We ran BEEF-vdW on Ga7N2As3Sb2 (space group R3m) (at 1 GPa) and found that its density of states within about 0.4 eV of the Fermi level is 0.145 states/eV per atom.
When Nb3VS6Se2 (space group No. 156) is calculated with rVV10, the density of states within about 0.4 eV of the Fermi level is 0.625 states/eV per atom and the largest spin moment on one atom is 0.899 μB.
When VMo2Si3C6 (space group P3m1) (+3% uniaxial strain along [1-100]) is calculated with r2SCAN, the density of states within about 0.4 eV of the Fermi level is 0.296 states/eV per atom, the energy relative to the unstrained cell is 9.523 meV/atom and the uniaxial stress, positive in tension is 8.892 GPa.
When Os2Au5Si (space group Pbam) (on the lattice of Fe2Au5Si) is calculated with HISS, the density of states within about 0.4 eV of the Fermi level is 0.405 states/eV per atom.
When yttrium oxide (Y5O7) (space group No. 12) is calculated with r²SCAN+SOC, the density of states within about 0.4 eV of the Fermi level is 0.124 states/eV per atom.
When LaFeNb2O7Cl (space group No. 123) is calculated with PBEsol, the density of states within about 0.4 eV of the Fermi level is 0.242 states/eV per atom, the spin polarisation near the Fermi level is -80.77 % and the largest spin moment on one atom is 3.603 μB.
We ran AM05 on lanthanum gold oxide (LaAu3O4) (space group No. 223) and found that its density of states within about 0.4 eV of the Fermi level is 0.308 states/eV per atom.
We ran optB88-vdW on intermetallic Sr3Au2Sn3Pb (space group No. 1) (Cm chemical order, 33% hetero-pairs) and found that its density of states within about 0.4 eV of the Fermi level is 0.405 states/eV per atom.
When Mn16SnGe (space group C2/m) (+3.6% uniaxial strain along [010]) is calculated with PBEsol (remark: doubtful: the average over energy may be far from the value at the Fermi level itself, and can even change the other way), the density of states within about 0.4 eV of the Fermi level is 1.219 states/eV per atom.
When nickel cobalt silicide (NiCo3Si8) (space group No. 65) (biaxially strained by -2.4% in the (001) plane, cell otherwise fixed) is calculated with PBEsol, the density of states within about 0.4 eV of the Fermi level is 0.265 states/eV per atom, the energy relative to the unstrained cell is 21.34 meV/atom and the mean in-plane stress, positive in tension is -11.90 GPa.
We ran PBEsol on zirconium nickel germanide (ZrNiGe) (space group No. 62) (+1% uniaxial deformation along [100]) and found that its density of states within about 0.4 eV of the Fermi level is 0.477 states/eV per atom, its energy relative to the unstrained cell is 0.972 meV/atom and its uniaxial stress, positive in tension is 2.088 GPa.
We ran MGGAC on dysprosium platinum antimonide (DyPtSb) (space group No. 119) (at a pressure of 3 GPa) and found that its density of states within about 0.4 eV of the Fermi level is 1.110 states/eV per atom and its largest spin moment on one atom is 4.661 μB.
We ran r²SCAN+rVV10 on niobium hafnium platinum sulfide (NbHfPt2S8) (space group No. 12) and found that its density of states within about 0.4 eV of the Fermi level is 0.232 states/eV per atom.
We ran r2SCAN on lead silicide (Pb3Si13) (space group No. 160) (at a pressure of 4 GPa) and found that its density of states within about 0.4 eV of the Fermi level is 0.132 states/eV per atom.
When AlB2-type manganese diboride (sheared by +3.38% between the [1-100] and [0001] axes) is calculated with AM05, the density of states within about 0.4 eV of the Fermi level is 0.278 states/eV per atom and the largest spin moment on one atom is 2.353 μB. Experiment gives unstrained MnB2 (P6/mmm) an ordered moment of 2.6 μB (powder, for Mn, neutron diffraction).
We ran HISS on intermetallic FePdCu2 (space group No. 119) (two-up, one-down spin sequence) and found that its density of states within about 0.4 eV of the Fermi level is 0.239 states/eV per atom, its spin polarisation near the Fermi level is -7.03 %, its largest spin moment on one atom is 3.608 μB and its energy relative to the parallel start is 98.92 meV per Fe atom.
When intermetallic Pt5Ga3 (space group No. 55) (uniaxially strained by -3% along [001], zero transverse strain) is calculated with r2SCAN, the density of states within about 0.4 eV of the Fermi level is 0.262 states/eV per atom and the uniaxial stress, positive in tension is -9.639 GPa.
When Ag2HgSnTe4 (space group Pmm2) is calculated with PBEsol+D3(BJ), the density of states within about 0.4 eV of the Fermi level is 0.260 states/eV per atom.
We ran MGGAC on magnesium copper oxide (MgCu2O3) (space group No. 59) (sheared by +2.25% between the [001] and [010] axes) and found that its density of states within about 0.4 eV of the Fermi level is 0.352 states/eV per atom.
When Pb3In2Zn2P4 (space group P-3m1) is calculated with BLYP, the density of states within about 0.4 eV of the Fermi level is 0.285 states/eV per atom.
When tantalum niobium sulfide (TaNb3S8) (space group No. 44) (at a pressure of 1.5 GPa) is calculated with optB88-vdW, the density of states within about 0.4 eV of the Fermi level is 0.690 states/eV per atom.
We ran PBEsol on Ge5Si3C6 (space group No. 8) (biaxially strained by +2% in the (001) plane, cell otherwise fixed) and found that its density of states within about 0.4 eV of the Fermi level is 0.104 states/eV per atom and its mean in-plane stress, positive in tension is 6.899 GPa.
When intermetallic Co2NiPd2Al5 (space group No. 2) is calculated with r2SCAN, the density of states within about 0.4 eV of the Fermi level is 0.524 states/eV per atom.
When uranium gold antimonide (UAuSb2) (space group No. 129) is calculated with HSE06, the density of states within about 0.4 eV of the Fermi level is 0.455 states/eV per atom and the largest spin moment on one atom is 2.255 μB.
We ran MS1 on intermetallic CrIr2 (space group No. 139) (constrained to the CrPt2 lattice) and found that its density of states within about 0.4 eV of the Fermi level is 0.880 states/eV per atom and its largest spin moment on one atom is 2.137 μB.
When intermetallic SrPtAl2 (space group No. 11) is calculated with PBEsol, the density of states within about 0.4 eV of the Fermi level is 0.468 states/eV per atom, the shear modulus (Hill average) is 37.76 GPa, the Young's modulus (Hill average) is 94.57 GPa, the highest zone-centre vibration of the computed cell is 345.6 cm⁻¹, the Poisson's ratio (Hill average) is 0.252 and the longitudinal speed of sound in a polycrystal is 4.204 km/s.
When Ti12CO3N2 (space group Cmm2) is calculated with r²SCAN+rVV10, the density of states within about 0.4 eV of the Fermi level is 0.511 states/eV per atom.
We ran optB86b-vdW on LiRuO3 (space group R-3c) and found that its density of states within about 0.4 eV of the Fermi level is 0.629 states/eV per atom.
We ran mTASK on intermetallic HfFe2Pd9 (space group No. 123) (ε_biax = +2% in the (110) plane) and found that its density of states within about 0.4 eV of the Fermi level is 0.478 states/eV per atom, its spin polarisation near the Fermi level is -21.55 % and its largest spin moment on one atom is 3.802 μB.
When tetrapalladium sulfide (space group No. 114) is calculated with AM05, the density of states within about 0.4 eV of the Fermi level is 0.600 states/eV per atom.
We ran HLE17 on yttrium scandium antimonide (Y5ScSb6) (space group No. 12) (biaxially strained by +1.5% in the (001) plane, cell otherwise fixed) and found that its density of states within about 0.4 eV of the Fermi level is 0.124 states/eV per atom.
When zirconium platinum nickel silicide (Zr2PtNiSi4) (space group No. 6) is calculated with LDA, the density of states within about 0.4 eV of the Fermi level is 0.519 states/eV per atom.